{"formula": "VTiHf2O8", "sg": "Pmm2, No. 25", "case": "under 3 GPa", "xc": "r²SCAN", "lattice constant a [Å]": 3.823, "lattice constant b [Å]": 3.889, "lattice constant c [Å]": 9.922, "density [g/cm³]": 6.572, "mean distance to the nearest neighbour [Å]": 1.957, "shortest distance from Hf to its first shell of neighbours [Å]": 1.987}
{"formula": "C6H5FN2S2", "sg": "P2_1/c, No. 14", "xc": "HSE06+D3", "theoretical smallest direct gap [eV]": 3.925, "hole mass (harmonic mean over directions) [m_e]": 4.240}
{"formula": "Ta3NbSn2O12", "sg": "P1", "xc": "GGA-PBEsol", "volume [Å³/atom]": 12.9}
{"formula": "vacancy-ordered double perovskite SnCs2Cl6", "sg": "Fm-3m, No. 225", "xc": "GW (G0W0@PBE)", "theoretical smallest direct gap [eV]": 5.151, "lab value": "band gap = 3.9 eV (vacancy-ordered double perovskite)"}
{"formula": "NiZrGeAs", "sg": "P4/nmm", "case": "at 8 GPa", "xc": "LDA", "net magnetic moment [μB/atom]": 0.00}
{"formula": "Cr2MgSrO8", "sg": "I-4m2, No. 119", "xc": "WC", "theoretical smallest direct gap [eV]": 2.473}
{"formula": "ordered ZnGa0.5Al0.5", "sg": "Pmma, No. 51", "xc": "HISS", "theoretical band gap [eV]": 0.00}
{"formula": "CS2", "sg": "P4_2/mnm, No. 136", "case": "under 2 GPa", "xc": "HSE06+BSE", "binding energy of the lowest direct exciton [eV]": 1.329, "energy of the lowest bright exciton [eV]": 2.114}
{"formula": "MnTaGe", "sg": "P-62m, No. 189", "xc": "LDA", "theoretical band gap [eV]": 0.00}
{"formula": "Ga2In2Sc3N7", "sg": "R3m, No. 160", "xc": "MACE-MPA-0 (machine-learned potential)", "elastic constant C44 [GPa]": 74.41, "Poisson's ratio (Hill average)": 0.294, "longitudinal speed of sound in a polycrystal [km/s]": 6.871, "transverse speed of sound in a polycrystal [km/s]": 3.712, "elastic Debye temperature [K]": 548.5}
{"formula": "Sn2Al4FeSc2", "sg": "I4/mmm, No. 139", "xc": "SevenNet-l3i5 (machine-learned potential)", "formation energy [eV/atom]": -0.48}
{"formula": "Au5Zn4Ge", "sg": "P4/mmm", "xc": "mBEEF", "density of states within about 0.2 eV of the Fermi level [states/eV per atom]": 0.221}
{"formula": "In2Ga3P5", "sg": "Imm2", "xc": "DD-RSH-CAM", "theoretical band gap [eV]": 1.94, "lab value": "Ga0.6In0.4P (alloy, F-43m): optical gap = 1.85 eV (continuous film 3-3.5 nm thick on GaP(111), ion-implanted and annealed, light absorption edge extrapolation)"}
{"formula": "Ba4AsTe3", "sg": "Pm-3m, No. 221", "xc": "WC", "formation energy [eV/atom]": -1.49}
{"formula": "Al4Pt3Ru", "sg": "P4/mmm, No. 123", "xc": "HSE12s", "density of states within about 0.2 eV of the Fermi level [states/eV per atom]": 0.199, "shear modulus (Hill average) [GPa]": 89.50, "Young's modulus (Hill average) [GPa]": 235.8, "elastic constant C11 [GPa]": 334.0, "elastic constant C12 [GPa]": 143.8, "elastic constant C13 [GPa]": 177.5}
{"formula": "MnTe", "sg": "P4_2/mnm, No. 136", "case": "at the lattice parameters of ZnTe", "xc": "GGA-PBEsol", "net magnetic moment [μB/atom]": 1.94}
{"formula": "Co5Si", "sg": "Cmmm, No. 65", "case": "AFM, alternating (100) planes", "xc": "GGA-PBEsol", "net magnetic moment [μB/atom]": 0.00}
{"formula": "ordered Mg0.25Hg0.75S0.5Se0.5", "sg": "R3m, No. 160", "xc": "r²SCAN", "reflectance at 589 nm [%]": 24.74, "refractive index at 589 nm": 2.858, "extinction coefficient at 589 nm": 0.553, "refractive index at 193 nm": 2.312, "extinction coefficient at 193 nm": 1.577}
{"formula": "Bi4Te2S", "sg": "R-3m", "xc": "vdW-DF-cx", "theoretical band gap [eV]": 0.00}
{"formula": "MnFe2In3", "sg": "P4/mmm", "xc": "PET-OMat-S (machine-learned potential)", "remark": "not the ground state", "elastic constant C44 [GPa]": 45.26, "Poisson's ratio (Hill average)": 0.335, "longitudinal speed of sound in a polycrystal [km/s]": 3.623, "transverse speed of sound in a polycrystal [km/s]": 1.805, "elastic Debye temperature [K]": 235.1}
{"formula": "Fe7Zr4Ge6", "sg": "Im-3m, No. 229", "case": "ε_biax = +4.5% in the (001) plane", "xc": "GGA-PBEsol", "remark": "doubtful", "volume [Å³/atom]": 14.9}
{"formula": "Pt3NiO8", "sg": "P-3m1, No. 164", "case": "ε_biax = +2.25% in the (0001) plane", "xc": "PBEsol+DMFT", "largest lasting moment of a d shell in the paramagnet [μB]": 0.405, "largest instantaneous moment of a d shell [μB]": 1.281}
{"formula": "monoclinic ZrO2", "sg": "P21/c", "xc": "r²SCAN", "mean electron effective mass [m_e]": 1.53}
{"formula": "NiCoRh2Cr2", "sg": "Pm, No. 6", "xc": "vdW-DF2", "density of states within about 0.2 eV of the Fermi level [states/eV per atom]": 1.324}
{"formula": "PbCd3SeTe3", "sg": "R3m", "xc": "PET-OMAD-S (machine-learned potential)", "formation energy [eV/atom]": -0.35}
{"formula": "InScTe3", "sg": "Cmc2_1, No. 36", "case": "ε_[100] = -1.5%, uniaxial", "xc": "r2SCAN+rVV10", "theoretical band gap [eV]": 0.72}
{"formula": "Fe9Co2Pt", "sg": "P4/mmm", "xc": "LDA", "volume [Å³/atom]": 11.1}
{"formula": "Mo5VN3", "sg": "P3m1, No. 156", "xc": "HSE12s", "volume [Å³/atom]": 11.4}
{"formula": "Co4MoSc3", "sg": "P4/mmm, No. 123", "xc": "r²SCAN", "formation energy [eV/atom]": -0.22}
{"formula": "1T-TiS2", "sg": "P-3m1, No. 164", "case": "ε_[0001] = +1%, uniaxial", "xc": "r2SCAN+D3(BJ)", "volume [Å³/atom]": 19.2, "lab value": "unstrained TiS2 (P-3m1): volume = 18.96 Å³/atom (diffraction)"}
{"formula": "inverse perovskite SnCa3O", "case": "under 0.5 GPa", "xc": "r2SCAN50", "theoretical band gap [eV]": 2.40}
{"formula": "SnZr4C2Se", "sg": "P-6m2, No. 187", "xc": "HSE03", "density of states within about 0.2 eV of the Fermi level [states/eV per atom]": 0.329}